With r2SCAN+rVV10, we obtain for TlF3 (Pnma) a shear modulus of 37 GPa and a modulus of elasticity in tension of 97 GPa.
With DFT (r2SCAN), we obtain for orthorhombic BeSiN<sub>2</sub> (P2<sub>1</sub>2<sub>1</sub>2<sub>1</sub>, No. 19) a volume of 8.7 Å³/atom. In experiments on BeSiN2 (Pna21), the volume is 8.36 Å³/atom (diffraction).
Calculations on monoclinic Y<sub>2</sub>TeI<sub>4</sub> (P2<sub>1</sub>/m, No. 11) with r2SCAN+D4 yield a net spin moment of 0.00 μB per atom.
With DFT (r2SCAN), we obtain for orthorhombic CuFeSe<sub>2</sub> (Pna2<sub>1</sub>, No. 33) a calculated band gap of 0.40 eV.
With DFT (r2SCAN), we obtain for hexagonal KLi<sub>2</sub>AlF<sub>6</sub> (P6<sub>3</sub>/m, No. 176) a net spin moment of 0.00 μB per atom.
Calculations on hexagonal Co<sub>3</sub>H (P6<sub>3</sub>22, No. 182) (transition: Curie) with PBE linear response, Monte Carlo yield a Curie point from linear-response theory of 1555 K.
Calculations on trigonal Be<sub>8</sub>O<sub>2</sub>N<sub>3</sub>F<sub>3</sub> (P-3m1, No. 164) with r2SCAN+rVV10 yield a formation energy from the elements of -2.31 eV atom⁻¹.
With HSEsol, we obtain for KCdSb (P4/nmm) a volume of 31.1 Å³/atom.
With r2SCAN+rVV10, we obtain for monoclinic RbNa<sub>3</sub>Pt<sub>2</sub>C<sub>4</sub> (C2, No. 5) a formation energy from the elements of -0.03 eV atom⁻¹.
With DFT (r2SCAN), we obtain for hexagonal Zr<sub>2</sub>FeOs<sub>3</sub> (P6<sub>3</sub>/mmc, No. 194) a net spin moment of 0.00 μB per atom.
With DFT (r2SCAN), we obtain for NiAs-type RhBi (P6<sub>3</sub>/mmc, No. 194) a mass density of 12.32 g/cm³, a decomposition energy (negative if stable) of -27 meV per atom, a cohesion energy of 4.05 eV atom⁻¹ and a density of states at the Fermi energy of 0.59 per eV per atom. Experiment gives RhBi (P63/mmc) a density of 12.65 g/cm³ (pycnometric).
Calculations on cubic LiHfPdGa (F-43m, No. 216) with hybrid DFT (HSE06) yield a net spin moment of 0.00 μB per atom.